α-Zr [P63/mmc], (10-11) surface, 19.7 Å film by GGA-PBE => specific surface energy 1.57 J m-2; vs measured: Zr (α (hcp), P63/mmc): mean surface energy = 1.9 J/m²
NbWS$_2$Se$_2$ [Cm, No. 8] by PBE+D3(BJ) => V/N 19.0 Å3/atom
Si$_2$GeN$_4$ [P1, No. 1], neutral nitrogen vacancy defect ($\mathrm{Vac_{N}}$) (site 9 of 16), 28-atom cell by GGA-PBE => calculated energy of the lowest unoccupied state relative to the highest occupied state 0.000 eV
ordered Sc$_{0.6}$Ga$_{0.4}$N [C2/m, No. 12], neutral gallium vacancy defect ($\mathrm{Vac_{Ga}}$), 30-atom cell by GGA-PBEsol (remark: doubtful) => total spin moment m$_s$ of the cell 0.301 Bohr magnetons, largest local spin magnetic moment μ$_{spin}$ 0.045 Bohr magnetons
SnPtSSe$_3$ [P3m1, No. 156] by PBE+D3(BJ) => lattice parameter along the a axis 3.770 Å, c 10.67 Å
W$_2$MoN$_3$ [Pmn2$_1$, No. 31] by PET-MAD-S 1.6 (machine-learned potential) => G$_{Hill}$ 121.8 GPa, isotropic Young's modulus in the Voigt–Reuss–Hill (VRH) scheme 324.4 GPa
GeSi2 [P3m1], neutral Si vacancy (site 8 of 8), 36-atom cell, Ge-rich by GGA-PBEsol (remark: doubtful: it includes the strain energy of another functional's geometry) => ΔE$_f$ 3.07 eV
yttrium monobromide [P-3m1, No. 164] by r²SCAN+D3(BJ) => V/N 30.6 Å3/atom
Mo3CP2 [R32], Ta substituting for Mo, 8.33% Ta by GGA-PBEsol => average DOS within approximately ±0.4 eV of the Fermi level 0.406 states/eV per atom
Bi$_6$Se$_2$STe$_6$, sheet by HSE06@PBE => calculated energy gap 1.41 eV
W2Se3S [Cm], sheet, 2 layers by HSE06@PBE (remark: doubtful) => E$_{vac}$ − E$_{VBM}$ 5.15 eV
MgZn$_2$S$_2$Se [P3m1, No. 156], neutral magnesium interstitial ($\mathrm{Mg_{i}}$), under +1.5% of biaxial strain in the (0001) plane (on the ordered crystal's own axes), 24-atom cell, from the pure elements by PET-OMAD-S (machine-learned potential) => ΔE$_f$ 1.20 eV
ordered SrS$_{0.25}$Se$_{0.75}$ [R-3m, No. 166] by PET-OMat-S (machine-learned potential) => V/N 30.4 Å3/atom
WMoCuAl$_5$ [P4/mmm, No. 123] by optB88-vdW => average DOS within approximately ±0.4 eV of the Fermi level 0.167 states/eV per atom
orpiment (arsenious sulfide) by r²SCAN+D3(BJ) => mean interlayer spacing ⟨d⟩ 4.804 Å
In$_6$Ga$_4$Al$_2$As$_9$N$_3$ [P3m1, No. 156] by PET-MAD-S 1.6 (machine-learned potential) => E$_f$ -0.20 eV atom⁻¹
chalcopyrite zinc tin diarsenide(1 1 0) slab [I-42d, No. 122], 6.2 Å film by GGA-PBE (remark: doubtful: it includes the strain energy of another functional's geometry) => specific surface energy 0.55 J m-2
2H-Si$_{0.5}$Ge$_{0.5}$, arsenic incorporated on the germanium sublattice ($\mathrm{As_{Ge}}$), 1 in 18 by r²SCAN => calculated largest gap near E$_F$ 0.302 eV, calculated energy of the lowest unoccupied state relative to the highest occupied state 0.000 eV; vs measured: Si0.5Ge0.5 (alloy, amorphous): optical gap = 1.43 eV (film, hydrogenated a-Si,Ge:H, about 50 at.% Ge, magnetron sputtered, Tauc plot)
PbGe [R-3m, No. 166] by LDA => lattice parameter along the a axis 3.387 Å, c 30.98 Å, density ρ 9.056 g/cc, average nearest-neighbor distance 2.682 Å, shortest interatomic contact 2.512 Å
Mg3ZnO4 [Cmmm], Al substituting for Zn, 1 in 4 by GGA-PBE => substitution energy -0.97 eV
chalcopyrite beryllium silicon nitride [I-42d, No. 122], neutral silicon vacancy defect ($\mathrm{Vac_{Si}}$), 32-atom cell by HSE06@PBE => calculated largest gap near E$_F$ 4.772 eV, calculated energy of the lowest unoccupied state relative to the highest occupied state 4.772 eV
ordered Hf$_{0.5}$Ti$_{0.5}$N(1 1 0) slab [P4/mmm, No. 123], 8.8 Å film by GGA-PBEsol => average DOS within approximately ±0.2 eV of the Fermi level 0.457 states/eV per atom
fluorite cadmium difluoride(1 1 0) slab [Fm-3m, No. 225], 5.6 Å film by optB86b-vdW => calculated energy gap 2.91 eV; vs measured: bulk CdF2 (Fm-3m): band gap = 7.8 eV (an indirect gap, at an unstated temperature)
HfTaN2 [P-6m2] by GGA-PBE => lattice parameter along the a axis 3.043 Å, c 5.573 Å, density ρ 14.40 g/cc, average nearest-neighbor distance 2.228 Å, shortest interatomic contact 2.214 Å
Au$_2$Cu(0001) slab [P-3m1, No. 164], 19.8 Å film by PW91 => specific surface energy 0.85 J m-2
lead monoselenide [Cmcm, No. 63], arsenic incorporated on the selenium sublattice ($\mathrm{As_{Se}}$), 1 in 12 by LDA (remark: doubtful) => total spin moment m$_s$ of the cell 0.124 Bohr magnetons, largest local spin magnetic moment μ$_{spin}$ 0.042 Bohr magnetons
CoPd$_2$NiGe$_4$ [Pm, No. 6] by LDA (VWN) => average DOS within approximately ±0.4 eV of the Fermi level 0.333 states/eV per atom
InGaSTe(1 0 0) slab [Pmn2$_1$, No. 31], 6.1 Å film by LDA => E$_{vac}$ − E$_{CBM}$ 4.88 eV
Y$_2$Se$_2$HI [Pmm2, No. 25], bromine incorporated on the selenium sublattice ($\mathrm{Br_{Se}}$) (10-fold site), 1 in 8 by GGA-PBEsol => calculated largest gap near E$_F$ 0.220 eV, calculated energy of the lowest unoccupied state relative to the highest occupied state 0.000 eV
Pt5CdAs [P4/mmm] by WC (remark: doubtful) => average DOS within approximately ±0.4 eV of the Fermi level 0.436 states/eV per atom
Sn$_7$C [P-43m, No. 215] by LDA => average DOS within approximately ±0.4 eV of the Fermi level 0.342 states/eV per atom
ordered In$_{0.5}$Al$_{0.5}$Sb(11-20) slab [R3m, No. 160], 4.5 Å film by GGA-PBE => average nearest-neighbor distance 2.701 Å, slab thickness d between the centres of the outermost atoms 3.079 Å, shortest interatomic contact 2.649 Å